wurtzite CuCl in P63mc, -2% uniaxial strain along [11-20] / GFN1-xTB (tight binding) / cell volume per atom 20.8 A^3/atom [observed: unstrained CuCl (P63mc): volume = 21.25 Å³/atom (diffraction)]
B1 NbC / r2SCAN / total DOS at the Fermi energy 0.359 states/eV per atom / avg. Fermi velocity vF 8.427 10⁵ m/s
Li2AgPb intermetallic in F-43m / SCAN / cell volume per atom 18.3 A^3/atom [observed: volume = 18.61 Å³/atom (diffraction)]
monoclinic HfO2 in P21/c / PBEsol / Hill shear modulus 104.8 GPa / Young's modulus (Voigt–Reuss–Hill average) 268.1 GPa [observed: shear modulus = 109.2 GPa (powder, sonic resonance at room temperature), Young's modulus = 240 GPa (monoclinic, 298 K)]
Pt3Ni4Ge3Si in P3m1 / MACE-MPA-0 (machine-learned potential) / cell volume per atom 14.5 A^3/atom
Cr2Bi intermetallic in I4/mmm / PBEsol (remark: doubtful) / cell volume per atom 16.6 A^3/atom
ordered Ga0.5Al0.5N in P3m1, (0001) plane strained biaxially by -3% / PET-MAD-S 1.6 (machine-learned potential) (remark: without LO-TO splitting) / highest optical phonon frequency at Γ 746 cm⁻¹
ordered Hf0.5Zr0.5TaS4 in P422 / PBEsol / formation energy per atom -1.01 eV/atom
Al4P3As in I-42m / LDA / vt (polycrystal) 4.136 km/s / Debye temperature ΘD from the average sound velocity 499.9 K
ordered W0.5Mo0.5S1.5Se0.5 in P3m1 / HSEsol / theoretical bandgap 1.24 eV
PbSi2C2Sn in P3m1 / PBEsol / mean density of states in a window of roughly ±0.2 eV centred on EF 0.315 states/eV per atom
magnesium oxide (MgO) / PBEsol / cell volume per atom 9.4 A^3/atom [observed: volume = 9.28 Å³/atom (77 K, diffraction)]